Calculations on BiIn3O6 (space group R3) (-1.2% biaxial strain in the (11-20) plane) with PW91 (remark: doubtful) yield a directionally averaged hole effective mass (harmonic mean) of 2.416 mₑ.
Calculations on Hf3SnO8 (space group No. 221) with PBEsol yield a CBM effective mass of 0.28 mₑ.
With PBEsol, we obtain for BiCl3 (space group Pm-3m) (+1% biaxial strain in the (001) plane) a computed minimum direct energy gap of 1.081 eV.
Calculations on AgInSn (space group No. 8) with RPBE (remark: doubtful) yield a mean Fermi velocity ⟨v_F⟩ of 10.20 10⁵ m/s.
With r²SCAN, we obtain for MoPtSi (space group No. 216) an average volume per atom of 17.1 Å³/atom.
With GFN1-xTB (tight binding), we obtain for ordered Sn0.25Ge0.75 (space group No. 187) a frequency of the lowest Γ-point optical mode (negative values denote imaginary frequencies) of 28.68 1/cm.
With PBE, we obtain for Pd2CuSn (space group No. 156) (at 8 GPa) a computed E_g of 0.00 eV.
With PBEsol, we obtain for Sr2NbTiO6 (space group No. 123) (+1% biaxial strain in the (001) plane) a D(E) averaged from about 0.2 eV below to about 0.2 eV above E_F of 0.214 states/eV per atom, an energy relative to the unstrained structure of 3.030 meV per atom and an average of the two in-plane principal stresses (tension taken as positive) of 3.849 GPa.
With PET-OMat-S (machine-learned potential), we obtain for ScAlN2 (space group R3m) (+1.5% biaxial strain in the (10-10) plane) an average volume per atom of 12.9 Å³/atom.
With BLYP, we obtain for FeCoPdIr (space group No. 47) a D(E) averaged from about 0.2 eV below to about 0.2 eV above E_F of 1.084 states/eV per atom, a mean Fermi velocity ⟨v_F⟩ of 3.173 10⁵ m/s, a spin polarisation of the electronic states near the Fermi level of 7.52 % and a maximum local spin moment of 2.690 μ_B.
Calculations on ordered AlP0.5As0.5 (space group No. 115) with LDA yield an E_f of -0.56 eV/atom.
With PBE, we obtain for In2PAs (space group P3m1) an average volume per atom of 28.0 Å³/atom.
Calculations on Mo4Te3 (space group No. 166) (+1.6% biaxial strain in the (0001) plane) with PET-OMAD-S (machine-learned potential) yield an average volume per atom of 19.4 Å³/atom.
Calculations on W2Mo2SeSTe6 (space group No. 6) with rev-vdW-DF2 yield an average volume per atom of 24.0 Å³/atom.
With r²SCAN, we obtain for LuVS4 (space group No. 141) a directionally averaged hole effective mass (harmonic mean) of 1.127 mₑ.
With PBE+D3(BJ), we obtain for ordered In0.25Ga0.75Te (space group No. 156) a frequency of the lowest Γ-point optical mode (negative values denote imaginary frequencies) of 18.56 1/cm.
With PET-MAD-S 1.6 (machine-learned potential), we obtain for CaPbAl4S8 (space group P422) a frequency of the lowest Γ-point optical mode (negative values denote imaginary frequencies) of 37.14 1/cm.
With PBE, we obtain for hexagonal tungsten trioxide (space group No. 191) (-1% uniaxial strain along [11-20]) a computed minimum direct energy gap of 1.359 eV. As measured, unstrained WO3 (P21/c) has a smallest direct gap of 3.5 eV (direct optical gap, photoelectrochemical).
Calculations on Pt2GeSi (space group P4/mmm) (at 8 GPa) with r²SCAN yield a D(E) averaged from about 0.2 eV below to about 0.2 eV above E_F of 0.441 states/eV per atom and a mean Fermi velocity ⟨v_F⟩ of 7.333 10⁵ m/s.
Calculations on TaVO5 (space group No. 65) (on the lattice of TaNbO5) with PBEsol yield a D(E) averaged from about 0.4 eV below to about 0.4 eV above E_F of 0.198 states/eV per atom.
With r²SCAN, we obtain for an ultrathin sheet of tungsten diselenide an ionization potential of 5.34 eV.
With PBE+D2, we obtain for Al3Se2S (space group No. 8) a computed E_g of 1.22 eV.
Calculations on silica (space group No. 141) with PBEsol (remark: doubtful) yield a ΔE (vs. I4/mmm phase) of 95.57 meV per atom.
With PBE, we obtain for PbSnCO (space group No. 156) (remark: doubtful: it includes the strain energy of another functional's geometry) an E_f of 0.08 eV/atom.
Calculations on Fe2OS (space group No. 166) (on the lattice of Co2OS) with PBE yield an average nearest-neighbor distance of 2.198 Å and a mean distance between the iron site and the 6 closest atoms of 2.250 Å.
With PBEsol, we obtain for hafnium silicate (space group No. 187) (-3% biaxial strain in the (0001) plane) an average volume per atom of 22.4 Å³/atom. Experimentally, unstrained HfSiO4 (I41/amd) has a volume of 10.73 Å³/atom (diffraction).
With HSEsol, we obtain for B5AlN6 (space group No. 146) a computed E_g of 6.44 eV.
Calculations on δ-gallium oxide with PBEsol (remark: doubtful) yield a directionally averaged hole effective mass (harmonic mean) of 1.919 mₑ.
With PBEsol, we obtain for PtFe2 (space group No. 164) a D(E) averaged from about 0.2 eV below to about 0.2 eV above E_F of 1.115 states/eV per atom, a mean Fermi velocity ⟨v_F⟩ of 2.767 10⁵ m/s, a spin polarisation of the electronic states near the Fermi level of -69.20 % and a maximum local spin moment of 2.802 μ_B.
With LDA, we obtain for alpha-boron (remark: without LO-TO splitting) an ω_max(Γ) of 1198 1/cm.
Calculations on anti-NiAs-type niobium nitride (started as P63/mmc) with PBE yield an average volume per atom of 10.7 Å³/atom. In experiments on it, the volume is 10.55 Å³/atom (diffraction).
Calculations on MgCdSn2P4 (space group No. 82) with PET-OMat-S+D3(BJ) (machine-learned potential) yield an average volume per atom of 24.9 Å³/atom.